At the DFT-r2SCAN level, AlNi3U2 (space group P63/mmc, no. 194) (uniaxially strained by +2.4% along [11-20]) shows a D(E) averaged from about 0.4 eV below to about 0.4 eV above EF of 1.158 states/eV per atom, a spin polarisation of the electronic states near the Fermi level of 15.11 % and a largest atomic spin magnetic moment of 1.340 Bohr magnetons. At the DFT-r2SCAN level, La4NiAg2Ga (space group R-3m) shows an enthalpy of formation of -0.34 eV per atom. At the MACE-MPA-0 (machine-learned potential) level, Ba2MgO6Se (space group Fm-3m, no. 225) (under biaxial strain of +2.4% in the (001) plane) shows a strain energy per atom of 7.141 meV per atom and a mean in-plane normal stress in the tension-positive convention of 3.465 GPa. At the DFT-PBEsol level, Sc2CuAgO4 (space group C2/m) (at 4.5 GPa) shows a directional harmonic mean hole mass ⟨1/mh*⟩⁻¹ of 1.215 m_e. At the TPSS level, NiAg4Al5 (space group P3m1) (-3% biaxial strain in the (0001) plane) shows a D(E) averaged from about 0.2 eV below to about 0.2 eV above EF of 0.361 states/eV per atom. According to B1WC, S7SeSn3Ti (space group R3m, no. 160) (uniaxially strained by +2% along [0001]) (remark: doubtful: the k-points may have missed a band edge, or a crossing of bands) has a calculated E_gap of 1.34 eV. According to vdW-DF-C09, LiNbRhTl (space group F-43m, no. 216) (remark: without LO-TO splitting) has a top zone-centre optical mode of 400 1/cm. At the DFT-r2SCAN level, Hf6PtSn (space group P-3, no. 147) shows a cell parameter a of 7.718 Å, a cell length c of 9.499 Å, a density of 14.08 g cm⁻³, a ⟨dNN⟩ of 2.792 Å, a minimum first-shell distance around Hf of 2.711 Å and a maximum distance from Hf to its first-shell neighbors of 3.539 Å. According to DFT-PBEsol, Mg2AuInS4 (space group I-42m) (+3% biaxial strain in the (001) plane) (remark: doubtful) has a directional harmonic mean hole mass ⟨1/mh*⟩⁻¹ of 2.650 m_e. At the DFT-HSE06 level, ordered Mg0.75Zn0.25Se0.75Te0.25 (space group Pmm2, no. 25) (at the lattice parameters of Cd3ZnSe3Te) shows a calculated smallest valence-to-conduction band gap at the same k-point of 2.448 eV. According to DFT-PBEsol, NiPt2PdSi4 (space group Pm) has a mean Ni-site bond distance (CN = 10) of 2.564 Å. According to SevenNet-l3i5 (machine-learned potential), Sc9Al3SO2 (space group P-3m1) (remark: without LO-TO splitting) has a top zone-centre optical mode of 517 1/cm. According to HSE06+D3, C6Br4O6Ru2 (space group C2/m) (at 2 GPa) has a calculated E_gap of 3.48 eV. At the OFR2 level, Cu2TeY2 (space group P-6m2, no. 187) shows an enthalpy of formation of -0.76 eV per atom. According to MACE-MPA-0 (machine-learned potential), N3Zr4 (space group R3m, no. 160) has an enthalpy of formation of -1.49 eV per atom. At the DFT-HSE06 level, Ga6NSb5 (space group P3m1, no. 156) (remark: doubtful: it includes the strain energy of another functional's geometry) shows an enthalpy of formation of -0.02 eV per atom. According to DFT-r2SCAN, Pb3Rb2Te5 (space group C2/m, no. 12) (remark: doubtful: the gap is so narrow that the bands may be crossed or inverted) has a calculated smallest valence-to-conduction band gap at the same k-point of 0.169 eV. At the TASK level, Sc3CoIn2 (space group P4/mmm) shows a magnetization M of 0.06 μ_B/atom. At the DFT-r2SCAN level, CaO11Sb2Ta2 (space group Cm, no. 8) shows an average electron effective mass of 0.51 m_e. According to GFN1-xTB (tight binding), Nb2PtS4Se2 (space group C2/m, no. 12) has a D(E) averaged from about 0.2 eV below to about 0.2 eV above EF of 0.294 states/eV per atom. At the DFT-PBEsol level, B4Co3Fe4Pd (space group Amm2, no. 38) (shear strain of +5.4% between the [100] and [010] directions) shows a calculated E_gap of 0.00 eV. According to v2-sregTM, CoPd4Zn (space group P4/mmm, no. 123) (at 6 GPa) has a magnetization M of 0.43 μ_B/atom. According to PET-OMat-S (machine-learned potential), anti-NiAs-type NNb (at 1.5 GPa) has a volume per atom of 11.1 Å³/atom. When NNb (P63/mmc) at ambient pressure is measured, the volume is 10.55 Å³/atom (diffraction). According to DFT-HSE06, InSb2Zn2 (space group I4/mmm, no. 139) has a volume per atom of 25.5 Å³/atom. At the DFT-PBEsol level, Al6CoRu (space group R3m, no. 160) shows a density of 4.564 g cm⁻³, a ⟨dNN⟩ of 2.641 Å, a cell parameter a of 2.784 Å, a cell length c of 52.33 Å and a mean Ru-site bond distance (CN = 12) of 2.664 Å. At the MS1 level, FeO6Pb2Sb (space group Fm-3m, no. 225) (remark: not the ground state; doubtful: the cell isn't fully relaxed) shows a largest atomic spin magnetic moment of 4.119 Bohr magnetons. According to SCAN, CdCu2GeTe4 (space group I-42m, no. 121) has a calculated E_gap of 0.00 eV. According to DFT-PBEsol, CdGeNSr2 (space group P21/m, no. 11) (at the lattice parameters of Sr2ZnGeN) has a ⟨dNN⟩ of 2.360 Å and an average distance from the Cd site to its first coordination shell of 2.110 Å. At the SevenNet-l3i5 (machine-learned potential) level, Rb2TiBr5 (space group P4/mmm) shows a lowest zone-centre optic mode frequency (negative when imaginary) of 19.38 1/cm. According to DFT-HSE06, Ba4O9Ta2 (space group P63/m, no. 176) (uniaxially strained by -2.4% along [1-100]) has a calculated E_gap of 5.60 eV. According to DFT-PBEsol, FeCoPd4 (space group P21/m) has a magnetization M of 1.03 μ_B/atom. At the r²SCAN+SOC level, AgIn4LiPb2Sr2 (space group Amm2, no. 38) shows a calculated E_gap of 0.00 eV.